DFT-r2SCAN run on Hf2CBi (P63/mmc) finished: elastic constant C33 = 237.8 GPa, elastic constant C44 = 81.43 GPa, ν_VRH = 0.316, polycrystalline P-wave velocity = 4.018 km s⁻¹, transverse elastic wave velocity in the polycrystal = 2.086 km s⁻¹, elastic Debye temperature θD = 264.5 K
DFT (LDA) run on Mg3La3Pt2Pd (P-62m) finished: near-Fermi-level density of states (DOS, window half-width ≈ 0.2 eV) = 0.753 states/eV per atom
r2SCAN+D3(BJ) run on C5H8O3S2 (P21/c, monoclinic) (remark: doubtful) finished: harmonic average of the effective mass of holes over crystal directions = 3.722 m0
PET-OMat-S (machine-learned potential) run on Pt2PdSi2 (P4/mbm, tetragonal) finished: E_f = -0.50 eV/atom
MACE-MPA-0 (machine-learned potential) run on PbLaAgS2Se (Cmcm, orthorhombic) finished: E_f = -1.05 eV/atom
DFT-PBEsol run on MnZnGa4O8 (F-43m), -1% biaxial strain in the (111) plane finished: electron band mass = 0.22 m0
DFT-HSE06 run on MoPdPt (Cmmm) finished: calculated VBM–CBM gap = 0.00 eV
DFT-PBEsol run on CoCu (Pm-3m, cubic), at 10 GPa finished: cell volume per atom = 10.4 Å³ per atom
DFT-r2SCAN run on Cs2SnClBr5 (I4mm) finished: elastic constant C33 = 17.67 GPa, elastic constant C44 = 8.05 GPa, ν_VRH = 0.263, polycrystalline P-wave velocity = 2.181 km s⁻¹, transverse elastic wave velocity in the polycrystal = 1.238 km s⁻¹, elastic Debye temperature θD = 124.0 K
DFT-HSE06 run on K2BaMnV2O8 (P-3m1, trigonal), +2% biaxial strain in the (11-20) plane, other dimensions held finished: net magnetic moment μ = 0.36 μ_B/atom
GFN1-xTB (tight binding) run on ST12 Ge, +0.5% biaxial strain in the (001) plane finished: cell volume per atom = 22.5 Å³ per atom [expt.: unstrained Ge (P43212): volume 20.45 Å³/atom (diffraction)]
optB88-vdW run on Ir8Ni3 (C2/m), -0.75% uniaxial strain along [001] finished: near-Fermi-level density of states (DOS, window half-width ≈ 0.4 eV) = 1.203 states/eV per atom
r2SCAN+rVV10 run on Mo2GeSe6 (C2/m, monoclinic) finished: calculated VBM–CBM gap = 0.00 eV
HSE06+D3 run on SbN9 (R-3), at 2 GPa finished: calculated Eg (direct) = 3.603 eV, median of the energy distribution of optical transitions = 7.049 eV
DFT-PBEsol run on CuInSnSe4 (Imma) finished: E_f = -0.38 eV/atom
DFT-r2SCAN run on In3Ga4SbAs6 (R3m) finished: cell volume per atom = 26.1 Å³ per atom
PET-OMat-S (machine-learned potential) run on MoPd3 (Pm-3m) finished: cell volume per atom = 15.3 Å³ per atom
MACE-MPA-0 (machine-learned potential) run on Ag3BiSe4 (Pc) finished: incompressibility = 38 GPa
MACE-MPA-0 (machine-learned potential) run on PdAgZnAl (P4/nmm, tetragonal) finished: configurational energy (F-43m ordering taken as zero) = -13.29 meV atom⁻¹
r2SCAN+D4 run on Li3SbS4 (I4/mmm), at 1.5 GPa finished: calculated VBM–CBM gap = 0.00 eV
rev-vdW-DF2 run on In7GaSe4S4 (P3m1, trigonal), -1.5% biaxial strain in the (0001) plane finished: cell volume per atom = 27.1 Å³ per atom
HSE06+BSE run on CAl4Cl6O (R3m), at 1 GPa finished: exciton binding energy (lowest direct state) = 1.380 eV, E_opt (first bright exciton) = 2.098 eV
OFR2 run on MnCu4Hg5 (P4/mmm, tetragonal), +1.2% biaxial strain in the (001) plane finished: calculated VBM–CBM gap = 0.00 eV
DFT-r2SCAN run on NiCo2Ir2ZnGa2 (P4mm, tetragonal) finished: E_f = -0.20 eV/atom
AM05 run on Mg2Cd3SeTe4 (Cm, monoclinic) finished: electron band mass = 0.12 m0
DFT-r2SCAN run on ZrTiMo2Si2 (Pmn21, orthorhombic), on the lattice of HfZrMo2Si2 finished: near-Fermi-level density of states (DOS, window half-width ≈ 0.4 eV) = 0.486 states/eV per atom, Hill-averaged shear modulus GH = 95.99 GPa, modulus of elasticity (Hill average) = 240.2 GPa, ν_VRH = 0.251, polycrystalline P-wave velocity = 6.701 km s⁻¹, transverse elastic wave velocity in the polycrystal = 3.862 km s⁻¹
rev-vdW-DF2 run on AlVSe4 (P2/m) finished: E_f = -0.62 eV/atom
DFT-r2SCAN run on CrAg7 (I4/mmm) (remark: not the ground state) finished: largest local magnetic moment (spin contribution) = 4.075 μB
DFT-PBEsol run on CoCu4In7 (Cmm2, orthorhombic) finished: near-Fermi-level density of states (DOS, window half-width ≈ 0.4 eV) = 0.534 states/eV per atom, spin polarization ratio near the Fermi energy = -21.25 %, largest local magnetic moment (spin contribution) = 0.960 μB
PBEsol+D3 run on GaAl6NAs6 (Cm, monoclinic), +2.4% uniaxial strain along [100] finished: calculated Eg (direct) = 0.245 eV
DFT-HSE06 run on Cd2LuSbO6 (C2/m, monoclinic) finished: energy at which optical absorption first reaches 10 per micrometre = 4.547 eV, optical reflectivity at a wavelength of 589 nm = 11.31 %, index of refraction at 589 nm = 2.014, extinction coefficient at 589 nm = 0.000, index of refraction at 193 nm = 2.234, extinction coefficient at 193 nm = 0.480
DFT-r2SCAN run on La2V2Si3 (C2/m) finished: mean first-shell distance ⟨R⟩ for the Si site = 2.493 Å